DFT results

Crystal; Symmetry; System; Theory; Remark; Result; experimental value
GaAl2P2As; I-4m2; Pb substituting for Al, 25% Pb; DFT-LDA; -; "calculated maximum gap around the Fermi energy 0.448 eV; calculated occupied-unoccupied gap 0.000 eV"; -
layered hexagonal MoMgN2; -; -; HSE06 hybrid DFT; -; "calculated maximum gap around the Fermi energy 1.234 eV; calculated occupied-unoccupied gap 1.234 eV"; -
ordered Mg0.125Zn0.875S0.5Se0.5; P3m1, #156; neutral S monovacancy (site 1 of 4), supercell size: 48 atoms; DD-r2SCANH; -; "calculated maximum gap around the Fermi energy 2.794 eV; calculated occupied-unoccupied gap 2.794 eV"; -
BiCuBaSe3; P-1, #2; Cd at the Cu position, 1/6 substitution; HSE06 hybrid DFT; -; "calculated maximum gap around the Fermi energy 1.401 eV; calculated occupied-unoccupied gap 0.000 eV"; -
ZnPd3O6; Cmmm, #65; Cu at the Zn position, 1/4 substitution; r2SCANh; -; "calculated maximum gap around the Fermi energy 0.774 eV; calculated occupied-unoccupied gap 0.774 eV; net spin magnetization integrated over the cell 1 μB; maximum spin magnetic moment on a single atom 0.723 μB"; -
FeAcNaH6; P3m1, #156; -; HSE06 hybrid DFT; -; "calculated maximum gap around the Fermi energy 2.940 eV; calculated occupied-unoccupied gap 2.940 eV"; -
alpha-V2Zn3O8; -; Ag at the vanadium position, 1/4 substitution; r2SCAN+D3(BJ); -; "calculated maximum gap around the Fermi energy 1.649 eV; calculated occupied-unoccupied gap 0.000 eV"; undoped V2Zn3O8 (Cmce): band gap = 2.96 eV (powder, UV-vis absorption edge with integrating sphere)
MgCd2Hg2S5; Imm2; neutral Hg vacancy (site 2 of 2), 30-atom cell; HSE03; doubtful: the moment doesn't fit the electron count, so bands are partly filled on this k-mesh; "calculated maximum gap around the Fermi energy 1.522 eV; calculated occupied-unoccupied gap 0.000 eV; net spin magnetization integrated over the cell 0.755 μB; maximum spin magnetic moment on a single atom 0.125 μB"; -
CdCaC2O6; R-3, #148; Lu at the Ca position, 1/4 substitution; HSE06 hybrid DFT; -; "calculated maximum gap around the Fermi energy 4.881 eV; calculated occupied-unoccupied gap 0.000 eV"; -
AlLa3BeS7; P63, #173; Bi at the S position (site 1 of 3), 1/28 substitution; DD-RSH-CAM; -; "calculated maximum gap around the Fermi energy 1.117 eV; calculated occupied-unoccupied gap 0.848 eV; net spin magnetization integrated over the cell 1 μB; maximum spin magnetic moment on a single atom 0.356 μB"; -
ordered ZnS0.625Se0.375; Pmm2, #25; Li at the Zn position (site 4 of 5), 1/16 substitution; HSE06 hybrid DFT; -; "calculated maximum gap around the Fermi energy 2.896 eV; calculated occupied-unoccupied gap 0.000 eV"; -
monoclinic InVO4; C2/m; Cu substituting for In (site 1 of 2), 1 in 4; r2SCAN meta-GGA; -; "calculated maximum gap around the Fermi energy 2.362 eV; calculated occupied-unoccupied gap 0.721 eV"; -
SnCdCu2SSe3; Cm, #8; As at the Se position (site 2 of 2), 1/12 substitution; HSE06 hybrid DFT; -; "calculated maximum gap around the Fermi energy 0.541 eV; calculated occupied-unoccupied gap 0.000 eV"; -
K2HZnSbS4; P-1, #2; Ba at the K position (9-fold site), 1/8 substitution; HSE06 hybrid DFT; doubtful: a missing or small moment may come from starting with too little spin, or none; "calculated maximum gap around the Fermi energy 2.527 eV; calculated occupied-unoccupied gap 0.000 eV"; -
HMnNiO3; Cmc21, #36; neutral Mn monovacancy, supercell size: 24 atoms; HSE06 hybrid DFT; -; "calculated maximum gap around the Fermi energy 1.713 eV; calculated occupied-unoccupied gap 1.713 eV; net spin magnetization integrated over the cell 3 μB; maximum spin magnetic moment on a single atom 2.966 μB"; -
BaUSi2O8; Cmcm; In substituting for Si, 1 in 4; DSH; -; "calculated maximum gap around the Fermi energy 3.091 eV; calculated occupied-unoccupied gap 2.737 eV; net spin magnetization integrated over the cell 1 μB; maximum spin magnetic moment on a single atom 0.383 μB"; -